orthorhombic Al2ZrZn3Ir6 [Immm, No. 71], (100) in-plane biaxial strain of +0.75%; PET-OMat-S (machine-learned potential) (remark: without LO-TO splitting); highest phonon wavenumber at q = 0 (without LO–TO splitting) 300 cm^-1
zinc-blende Si0.5Ge0.5, +3.6% [001] uniaxial strain; GGA-PBEsol (remark: without LO-TO splitting); highest phonon wavenumber at q = 0 (without LO–TO splitting) 404 cm^-1; vs lab value: Si0.5Ge0.5 (diamond-type random alloy, Fd-3m): highest zone-centre phonon = 490 cm⁻¹ (film, 300 K, Raman scattering)
tetragonal Pd3Co [I4/mmm, No. 139]; HSE (remark: without LO-TO splitting); highest phonon wavenumber at q = 0 (without LO–TO splitting) 206 cm^-1
InGaTe3 [Cmc21], +3% uniaxial strain along [100]; rVV10 (remark: without LO-TO splitting); highest phonon wavenumber at q = 0 (without LO–TO splitting) 209 cm^-1
InAl2GaAsBi3 [Pm], at 1 GPa; r²SCAN (remark: without LO-TO splitting); highest phonon wavenumber at q = 0 (without LO–TO splitting) 317 cm^-1
rhombohedral C [R-3m, No. 166], +3.6% strain along [0001], no Poisson relaxation; rVV10 (remark: doubtful: the k-mesh, or the interpolation on it, may be too coarse; without LO-TO splitting); highest phonon wavenumber at q = 0 (without LO–TO splitting) 1551 cm^-1; vs lab value: unstrained C (diamond, Fd-3m): highest zone-centre phonon = 1332 cm⁻¹ (single crystal, Raman)
cubic AlRu7 [Fm-3m, No. 225]; HSE (remark: without LO-TO splitting); highest phonon wavenumber at q = 0 (without LO–TO splitting) 313 cm^-1
hexagonal InPd [P6/mmm, No. 191]; HSEsol (remark: without LO-TO splitting); highest phonon wavenumber at q = 0 (without LO–TO splitting) 237 cm^-1
CaPtGaAl2 [I4mm]; PET-OMat-S (machine-learned potential) (remark: without LO-TO splitting); highest phonon wavenumber at q = 0 (without LO–TO splitting) 306 cm^-1
wurtzite MgTe, (0001) in-plane biaxial strain of -1.5%; HSE12s (remark: without LO-TO splitting); highest phonon wavenumber at q = 0 (without LO–TO splitting) 274 cm^-1
cubic AuPt [Pm-3m, No. 221]; BEEF-vdW (remark: without LO-TO splitting); highest phonon wavenumber at q = 0 (without LO–TO splitting) 141 cm^-1
orthorhombic K3FrI4 [Cmmm, No. 65]; HSE (remark: without LO-TO splitting); highest phonon wavenumber at q = 0 (without LO–TO splitting) 111 cm^-1
Sr2NCl [P63/mmc]; GGA-PBEsol (remark: without LO-TO splitting); highest phonon wavenumber at q = 0 (without LO–TO splitting) 446 cm^-1
tetragonal BSi2As [I-42d, No. 122], under 1.5 GPa; GGA-PBEsol (remark: without LO-TO splitting); highest phonon wavenumber at q = 0 (without LO–TO splitting) 755 cm^-1
orthorhombic Ga2AlMo3Sb3 [Fmm2, No. 42], (100) in-plane biaxial strain of -1.6%; r²SCAN (remark: without LO-TO splitting); highest phonon wavenumber at q = 0 (without LO–TO splitting) 346 cm^-1
orthorhombic Zn3Si [Pmmm, No. 47]; GGA-PBEsol (remark: without LO-TO splitting); highest phonon wavenumber at q = 0 (without LO–TO splitting) 212 cm^-1